Calculated properties

We ran r2SCAN+rVV10 on O-site F (F_O) (site 2 of 2) in monoclinic Li2MnO3 (1 in 18) (remark: doubtful: it includes the strain energy of another functional's geometry) and found that its substitution energy is -0.6 eV. When a (010)-oriented slab of CoFe (about 10 Å thick ({110} on the underlying cubic axes), with W for the outermost Fe) is calculated with DFT (LDA), the net moment is 1.2 μB per atom. When the (110) surface of rock-salt PbSe in Fm-3m (13.2 Å film) is calculated with DFT-r2SCAN, the calculated band gap is 1.2 eV. In experiments on bulk PbSe (Fm-3m), the band gap is 0.28 eV (300 K). When the (11-20) face of CuInS2 (copper indium sulfide) in No. 156 (7.9 Å film) is calculated with PBE+D3(BJ) (remark: doubtful: it includes the strain energy of another functional's geometry), the surface energy is 0.5 J/m². We ran DFT-PBEsol on Sr2ZrTiO6(100) surface in No. 87 (5.6 Å film) and found that its electron affinity is 1.8 eV. When Al2TaNbO8 in No. 3 is calculated with DFT-PBE (remark: doubtful), the hole mass (harmonic mean over directions) is 1.652 m_e. We ran DFT-PBE on Ru2Pt(010) surface in No. 71 (3.8 Å film) and found that its surface energy is 2.7 J/m². When the (010) face of HfZrO4 (HZO) in No. 7 (15.1 Å film) is calculated with DFT-PBEsol, the electron affinity is 3.6 eV. We ran DFT-PBEsol on a neutral Cu antisite on the Au site (Cu_Au) in AuCuSn2 in No. 187 (32-atom cell, from the pure elements) and found that its defect formation energy is 0.4 eV. When the (110) face of NbP (niobium phosphide) in No. 109 (3.5 Å film) is calculated with DFT-PBE (remark: doubtful: it includes the strain energy of another functional's geometry), the surface energy is 2.1 J/m². When Sc3Al2N5 in No. 12 is calculated with DFT-PBE, the calculated smallest direct gap is 1.556 eV. We ran DFT-PBEsol on Co2AlFe in P4/mmm and found that its density of states within about 0.4 eV of the Fermi level is 0.541 states/eV per atom, its spin polarisation near the Fermi level is -6.09 % and its largest spin moment on one atom is 2.712 μB. When CoFe0.5Al0.5 (Pm-3m) is measured, the ordered moment is 2.68 μB (film, 10 nm, for Fe, 300 K, XMCD sum rules). When InGaPAs(010) surface in No. 8 (4.1 Å film) is calculated with HSE06@PBE, the calculated smallest direct gap is 2.578 eV. When Al-site Ge (Ge_Al) (site 3 of 4) in kyanite (Al2SiO5) in No. 2 (1 in 8) is calculated with DFT-r2SCAN, the substitution energy is 6.8 eV. When InGa2As2Sb in No. 156 is calculated with DFT (LDA) (remark: doubtful: it includes the strain energy of another functional's geometry), the energy of formation is -0.1 eV per atom. We ran DFT-PBE on TiMn2B6 in No. 166 and found that its density of states within about 0.4 eV of the Fermi level is 0.436 states/eV per atom, its spin polarisation near the Fermi level is 1.77 %, its largest spin moment on one atom is 1.974 μB and its energy of mixing from MnB2 and TiB2 in the P6/mmm structure is 47.58 meV/atom. We ran rev-vdW-DF2 on FeSe (iron selenide) in No. 129 (remark: doubtful) and found that its energy of formation is -0.3 eV per atom. As measured, FeSe (P4/nmm) has a formation enthalpy of -0.39 eV/atom (298 K). When AlGaMgO4(11-20) surface in No. 160 (4.8 Å film) is calculated with DFT-PBE, the mean distance to the nearest neighbour is 1.842 Å, the distance between the film's outermost nuclei is 4.689 Å and the shortest distance between two atoms is 1.734 Å. When an ultrathin sheet of BN (boron nitride) in No. 187 (3 layers) is calculated with HSE06@PBE, the calculated band gap is 5.7 eV. Measurements on BN (P-6m2) find an optical gap of 5.83 eV (film, 1 layer, UV-vis absorption). We ran GW (G₀W₀@PBE) on antiferrodistortive strontium titanate and found that its calculated band gap is 3.5 eV. Measurements on it find a band gap of 3.22 eV (perovskite, single crystal, 8 K, photoluminescence). We ran MACE-MPA-0 (machine-learned potential) on Cd2AsCl in P3m1 (remark: doubtful: it relaxed to a cell whose proportions differ from the given one's by over 8%) and found that its volume is 32 Å³ per atom. We ran LDA (VWN) on Se-site Cl (Cl_Se) (next to 1 Hf and 2 Ta) in a sheet of HfTaSe4 (under -3% of biaxial strain in its plane, 12.5% Cl) and found that its density of states within about 0.4 eV of the Fermi level is 0.403 states/eV per atom. When an ultrathin sheet of CrSiTe3 (chromium silicon telluride) in No. 148 (2 layers) is calculated with PBE+D3(BJ), the ionization potential is 4.9 eV. When the neutral Cu interstitial (Cu_i) in MgZn3O4 in No. 215 (32-atom cell) is calculated with PBE+D3, the calculated widest gap near the Fermi level is 1.213 eV and the calculated gap between filled and empty levels is 0.000 eV. When Mg0.25Zn0.75O (alloy, wurtzite, P63mc) is measured, the band gap is 3.8 eV (film, 300 K, optical absorption). We ran rev-vdW-DF2 on Cs2Pd2PtSe4 in No. 69 and found that its energy of mixing from Cs2Pd3Se4 and Cs2Pt3Se4 in the Fmmm structure is -3.875 meV/atom. We ran PBE+D3(BJ) on Se-site I (I_Se) (next to 3 Mo) in MoCrS2Se2 in No. 156 (25% I) (remark: doubtful) and found that its net spin moment of the cell is 0.174 μB and its largest spin moment on one atom is 0.110 μB. We ran DFT-PBE on orthorhombic rhodium germanide(100) surface (5.7 Å film) (remark: doubtful) and found that its density of states within about 0.2 eV of the Fermi level is 0.660 states/eV per atom. We ran DFT (LDA) on SnSiO4 in C2221 (remark: doubtful: it includes the strain energy of another functional's geometry) and found that its energy of formation is -2.3 eV per atom. We ran DFT-PBEsol on a neutral Se vacancy (V_Se) in rhombohedral germanium selenide in No. 160 (32-atom cell, Ge-rich) (remark: doubtful: it includes the strain energy of another functional's geometry) and found that its defect formation energy is 1.7 eV. We ran DFT-PBE on CaAl2Ge2 in No. 164 and found that its volume is 22 Å³ per atom. Experimentally, it has a volume of 21.68 Å³/atom (293 K, diffraction). When a neutral C vacancy (V_C) in perovskite Ti3AlC (40-atom cell) is calculated with DFT-r2SCAN, the mean outward shift of the defect site's first shell of neighbours is -0.056 Å and the largest shift of a host atom is 0.056 Å. When Si2GeO6 in C2 is calculated with DFT-PBE, the mean distance from Ge to its 4 nearest neighbours is 1.755 Å and the mean distance from Si to its 4 nearest neighbours is 1.633 Å.